According to r2SCAN, TiNiCuIn [F$\bar{4}$3m, no. 216] has a lattice parameter a of 6.126 Å, a mass per unit volume of 8.231 g/cm^3 and an average nearest-neighbor distance of 2.653 Å.

At the HSE06 level, TaGaF$_{6}$ [Fm$\bar{3}$m, no. 225] shows a lattice parameter a of 9.157 Å, a mass per unit volume of 3.155 g/cm^3 and an average nearest-neighbor distance of 2.001 Å.

At the r2SCAN level, Ta$_{2}$V$_{3}$ [Fmmm, no. 69] (at 8 gigapascals) shows a lattice parameter a of 3.135 Å, a unit-cell parameter b of 4.488 Å, a c-axis length of 20.87 Å, a mass per unit volume of 11.64 g/cm^3, an average nearest-neighbor distance of 2.521 Å and a min. Ta–1NN distance of 2.664 Å.

At the HSE06 level, Cd$_{2}$AsI [I$\bar{4}$2d, no. 122] (at 2 gigapascals) shows a lattice parameter a of 6.366 Å, a c-axis length of 12.83 Å, a mass per unit volume of 5.450 g/cm^3, an average nearest-neighbor distance of 2.662 Å, a min. I–1NN distance of 3.037 Å and a longest I–neighbour distance in the first coordination sphere of 3.037 Å.

At the r2SCAN level, Ba$_{2}$NF [R$\bar{3}$m, no. 166] shows a lattice parameter a of 3.992 Å, a c-axis length of 19.89 Å, a mass per unit volume of 5.582 g/cm^3 and an average nearest-neighbor distance of 2.797 Å.

According to r2SCAN, GeSi$_{3}$ [P3m1, no. 156] has a lattice parameter a of 3.868 Å, a c-axis length of 19.19 Å, a mass per unit volume of 3.144 g/cm^3 and an average nearest-neighbor distance of 2.370 Å.

According to r2SCAN, tetragonal rutile stannic oxide (-3% strain applied along the [001] axis) has a lattice parameter a of 4.817 Å, a c-axis length of 3.111 Å, a mass per unit volume of 6.933 g/cm^3, an average nearest-neighbor distance of 2.047 Å, a min. Sn–1NN distance of 2.047 Å and a longest Sn–neighbour distance in the first coordination sphere of 2.075 Å. In the lab, unstrained SnO2 (P42/mnm) shows a density of 6.95 g/cm³ (298 K). In the lab, unstrained SnO2 (rutile type, P42/mnm) shows a = 4.72, c = 3.16 Å.

At the r2SCAN level, SrCu$_{4}$P$_{2}$ [R$\bar{3}$m, no. 166] shows a lattice parameter a of 4.033 Å, a c-axis length of 23.30 Å, a mass per unit volume of 6.128 g/cm^3 and an average nearest-neighbor distance of 2.449 Å.

At the r2SCAN level, zinc telluride (+0.5% strain applied along the [111] axis) shows a lattice parameter a of 6.120 Å, a mass per unit volume of 5.593 g/cm^3, an average nearest-neighbor distance of 2.649 Å, a min. Te–1NN distance of 2.649 Å, a longest Te–neighbour distance in the first coordination sphere of 2.654 Å and a mean transverse strain ε$_{trans}$ of -0.111 %. In the lab, unstrained ZnTe (zincblende, F-43m) shows a = 6.102 Å and a density of 5.72 g/cm³ (300 K).

According to r2SCAN, Cu2Al3 [P-3m1] (-1% uniaxial strain along [11-20]) has a lattice parameter a of 4.106 Å, a c-axis length of 4.996 Å, a mass per unit volume of 4.771 g/cm^3, an average nearest-neighbor distance of 2.456 Å, a min. Cu–1NN distance of 2.447 Å and a longest Cu–neighbour distance in the first coordination sphere of 2.896 Å. In experiments on unstrained Cu2Al3 (P-3m1), a = 4.106, c = 5.094 Å (powder).

According to r2SCAN, InAl$_{2}$N$_{3}$ [I$\bar{4}$m2, no. 119] (+0.5% isotropic strain within the (001) plane) has a lattice parameter a of 3.243 Å, a c-axis length of 13.70 Å, a mass per unit volume of 4.858 g/cm^3, an average nearest-neighbor distance of 1.948 Å, a min. In–1NN distance of 2.138 Å and a longest In–neighbour distance in the first coordination sphere of 2.138 Å.

According to PBEsol, CaGeSe$_{2}$ [Pm, no. 6] has a lattice parameter a of 4.128 Å, a unit-cell parameter b of 4.034 Å, a c-axis length of 5.798 Å, a mass per unit volume of 4.655 g/cm^3, an average nearest-neighbor distance of 2.701 Å and a cell angle beta (conventional cell) of 90.71 deg.

According to r2SCAN, B$_{2}$PSb [R3m, no. 160] (at 4 gigapascals) has a lattice parameter a of 3.434 Å, a c-axis length of 16.92 Å, a mass per unit volume of 5.026 g/cm^3, an average nearest-neighbor distance of 2.014 Å, a min. B–1NN distance of 1.912 Å and a longest B–neighbour distance in the first coordination sphere of 2.270 Å.

At the r2SCAN level, Ta$_{2}$Nb$_{2}$VN$_{5}$ [P3m1, no. 156] shows a lattice parameter a of 2.912 Å, a c-axis length of 14.16 Å, a mass per unit volume of 10.68 g/cm^3 and an average nearest-neighbor distance of 2.186 Å.

At the r2SCAN level, ZrAu2Al [Fm-3m] shows a lattice parameter a of 6.609 Å, a mass per unit volume of 11.79 g/cm^3 and an average nearest-neighbor distance of 2.862 Å.

At the r2SCAN level, Si$_{3}$Ge$_{2}$Sn [I$\bar{4}$m2, no. 119] (+1.2% strain applied along the [001] axis) shows a lattice parameter a of 4.006 Å, a c-axis length of 17.35 Å, a mass per unit volume of 4.153 g/cm^3, an average nearest-neighbor distance of 2.441 Å, a min. Sn–1NN distance of 2.595 Å and a longest Sn–neighbour distance in the first coordination sphere of 2.595 Å.

According to HSE06+D3, carbon disulphide [Cmce, no. 64] (at 3 gigapascals) has a lattice parameter a of 5.782 Å, a unit-cell parameter b of 5.077 Å, a c-axis length of 8.787 Å, a mass per unit volume of 1.960 g/cm^3, an average nearest-neighbor distance of 1.539 Å and a min. C–1NN distance of 1.539 Å. In experiments on CS2 (Cmce), a = 6.344, b = 5.524, c = 8.997 Å (single crystal, 143 K, single-crystal X-ray diffraction, on the paper's own axes). In experiments on CS2 (Cmce) at ambient pressure, the density is 1.554 g/cm³.

At the r2SCAN level, Pb$_{3}$SnS$_{4}$ [C2/m, no. 12] (-1.5% isotropic strain within the (001) plane) shows a lattice parameter a of 13.71 Å, a unit-cell parameter b of 4.134 Å, a c-axis length of 7.365 Å, a mass per unit volume of 7.031 g/cm^3, an average nearest-neighbor distance of 2.921 Å and a min. Pb–1NN distance of 2.943 Å.

At the r2SCAN level, zinc orthogermanate [I$\bar{4}$2d, no. 122] (at 9 gigapascals) shows a lattice parameter a of 6.893 Å, a c-axis length of 6.552 Å, a mass per unit volume of 5.705 g/cm^3, an average nearest-neighbor distance of 1.800 Å and an average distance from the Ge site to its 4 nearest neighbors of 1.748 Å. As measured, Zn2GeO4 (R-3) at ambient pressure has a density of 4.823 g/cm³.

According to r2SCAN+D3(BJ), VTaCSe2 [P3m1] has a lattice parameter a of 3.224 Å, a c-axis length of 8.870 Å, a mass per unit volume of 8.355 g/cm^3 and an average nearest-neighbor distance of 2.310 Å.

At the HSE06 level, CdZn$_{2}$S$_{2}$Se [C222, no. 21] shows a lattice parameter a of 3.814 Å, a unit-cell parameter b of 7.042 Å, a c-axis length of 9.118 Å, a mass per unit volume of 5.238 g/cm^3, an average nearest-neighbor distance of 2.437 Å and a min. Cd–1NN distance of 2.572 Å.

At the PBEsol level, YInSe$_{2}$ [R$\bar{3}$m, no. 166] shows a lattice parameter a of 4.062 Å, a c-axis length of 22.80 Å, a mass per unit volume of 5.529 g/cm^3 and an average nearest-neighbor distance of 2.938 Å.

At the r2SCAN level, B3 beryllium sulphide shows a lattice parameter a of 4.873 Å, a mass per unit volume of 2.358 g/cm^3, an average nearest-neighbor distance of 2.110 Å, a min. S–1NN distance of 2.110 Å and a longest S–neighbour distance in the first coordination sphere of 2.110 Å. In the lab, it shows a = 4.862 Å (zinc blende) and a density of 2.37 g/cm³ (cubic, theoretical density).

According to rev-vdW-DF2, As$_{2}$SSe$_{2}$ [R$\bar{3}$m, no. 166] (-0.75% isotropic strain within the (0001) plane) has a lattice parameter a of 3.723 Å, a c-axis length of 27.69 Å, a mass per unit volume of 5.093 g/cm^3, an average nearest-neighbor distance of 2.641 Å, a min. Se–1NN distance of 2.623 Å and a longest Se–neighbour distance in the first coordination sphere of 2.623 Å.

According to r2SCAN, Ir$_{3}$Zn [I4/mmm, no. 139] has a lattice parameter a of 3.839 Å, a c-axis length of 7.585 Å, a mass per unit volume of 19.07 g/cm^3 and an average nearest-neighbor distance of 2.698 Å.

At the r2SCAN level, CaBi$_{2}$ZrO$_{6}$ [R$\bar{3}$, no. 148] shows a lattice parameter a of 6.056 Å, a c-axis length of 14.46 Å, a mass per unit volume of 6.996 g/cm^3 and an average nearest-neighbor distance of 2.178 Å.

According to r2SCAN, PtIn [R-3m] (remark: doubtful: the k-mesh, or the interpolation on it, may be too coarse) has a lattice parameter a of 4.636 Å and a c-axis length of 5.705 Å.

According to r2SCAN+rVV10, vanadium(IV) fluoride [P2$_{1}$/c, no. 14] has a lattice parameter a of 5.207 Å, a unit-cell parameter b of 4.909 Å, a c-axis length of 5.315 Å, a mass per unit volume of 3.515 g/cm^3, an average nearest-neighbor distance of 1.806 Å and a cell angle beta (conventional cell) of 118.0 deg. Measurements on it find a density of 3.15 g/cm³ (293 K, pyknometry).

At the r2SCAN level, NbRh [P2/m, no. 10] shows a lattice parameter a of 4.867 Å, a unit-cell parameter b of 2.839 Å, a c-axis length of 7.034 Å, a mass per unit volume of 10.37 g/cm^3, an average nearest-neighbor distance of 2.739 Å and a mean separation ⟨d⟩ between rhodium and its 12 closest neighbors of 2.809 Å.

According to PBEsol, BaCa$_{4}$Te$_{5}$ [C2/m, no. 12] (-3% isotropic strain within the (001) plane) has a lattice parameter a of 14.62 Å, a unit-cell parameter b of 4.404 Å, a c-axis length of 11.38 Å, a mass per unit volume of 4.870 g/cm^3, an average nearest-neighbor distance of 3.118 Å and a min. Ba–1NN distance of 3.314 Å.

At the r2SCAN level, YInAl2N4 [I-4] shows a lattice parameter a of 4.847 Å, a c-axis length of 9.012 Å, a mass per unit volume of 4.922 g/cm^3 and an average nearest-neighbor distance of 1.981 Å.

According to HSE06, CsRbO2 [Imm2] has a lattice parameter a of 4.277 Å, a unit-cell parameter b of 6.303 Å, a c-axis length of 7.345 Å, a mass per unit volume of 4.199 g/cm^3 and an average nearest-neighbor distance of 2.186 Å.